{"compound": "InS", "space_group": "P6₃/mmc", "method": "LDA", "volume [Å³/atom]": 25.2, "expt.": "InS (Pnnm): volume = 23.29 Å³/atom (diffraction)"}
{"compound": "SnPdCu₂", "space_group": "P2₁/m", "system": "+1% isotropic strain within the (001) plane", "method": "PET-OMAD-S (machine-learned potential)", "volume [Å³/atom]": 14.6}